Simulation summary

According to HSE, LiInSiTe4 (space group I-4) has a calculated band gap of 2.06 eV.

At the r²SCAN+rVV10 level, TmAgTe2 (space group Pmc21) (remark: 4f levels left out) shows a calculated band gap of 1.54 eV.

As measured, CuAlS2 (chalcopyrite, I-42d) has a bulk modulus of 99 GPa. According to r²SCAN, CuAlS2 (space group R3m) has a bulk modulus of 99 GPa.

At the r²SCAN+rVV10 level, IrSbP (space group Pc) shows a formation energy of -0.56 eV per atom.

According to HSE, TbCu3S3 (space group R-3) has a formation energy of -1.05 eV per atom.

At the HSE level, Tl2HgZnF6 (space group R-3) shows a calculated band gap of 4.55 eV.

According to r²SCAN, Ni4SnAs3 (space group Imm2) has a magnetic moment of 0.00 μB per atom.

At the r²SCAN level, NaTi2Te2Se (space group R-3m) shows a largest atomic moment of 0.89 μB, a magnetisation of 0.00 T, a size of the spin polarisation at Fermi level of 0.0 % and a lead of parallel spins over the best other order of -71.4 meV per magnetic atom.

In experiments on YOF (R-3m), the band gap is 7.2 eV (powder). In experiments on YOF (phase not stated), the density is 5.18 g/cm³. According to HSE, tetragonal YOF (space group P4/nmm) has a calculated least direct gap of 6.95 eV, a density of 5.14 g/cm³ and an energy above competing phases of 21 meV/atom.

According to HSE, KTlPb (space group P63/mmc) has a calculated band gap of 0.00 eV.

According to r²SCAN, LiEuAs (space group P63/mmc) has a magnetic moment of 2.33 μB per atom.

At the r²SCAN level, GdCoC (space group P42/mmc) shows a volume of 15.7 Å³ per atom.

According to r²SCAN+D4, BiSb (space group Pnma) has a volume of 33.4 Å³ per atom.

At the r²SCAN+rVV10 level, LuZnScTe4 (space group C2/m) shows a formation energy of -1.18 eV per atom.

At the HSE level, Cs34Sr7S24 (space group P1) shows a calculated band gap of 2.95 eV.

According to GGA-PBE, Ba2CuNiO4 (space group I-42m) has a largest atomic moment of 0.32 μB, a magnetisation of 0.05 T, a size of the spin polarisation at Fermi level of 74 % and a lead of parallel spins over the best other order of 5 meV per magnetic atom.

According to r²SCAN+rVV10, KBa2GdTe4 (space group I-4m2) has a formation energy of -1.76 eV per atom.

According to the learned potential PET-MAD, at its own relaxed structure and not DFT's, Hf6Ir16Be7 (space group Fm-3m) has a volume in a learned potential, at its own relaxed structure of 14.26 Å³ per atom, a formation energy in a learned potential, at its own relaxed structures of -0.694 eV per atom and an energy above rivals in a learned potential, at its own relaxed structures of 157 meV per atom.

At the r²SCAN level, NaSbO3 (space group Pnma) shows a formation energy of -1.62 eV per atom.

According to r²SCAN, LaMgIn (space group P63/mmc) (NM calculation) has a bulk modulus of 48 GPa.

According to DD-RSH-CAM with spin-orbit coupling, NaTl2InF6 (space group Fm-3m) has a calculated excess of the least direct gap over the band gap by DD-RSH-CAM of 0.00 eV.

According to r²SCAN, CaGaO2Cl (space group C2/m) has a volume of 16.0 Å³ per atom.

According to HSE, Tl2Pt3O4 (space group I4/mmm) has a calculated least direct gap of 0.37 eV.

At the r²SCAN level, SrNi5Sb3 (space group Cmcm) shows a volume of 17.8 Å³ per atom.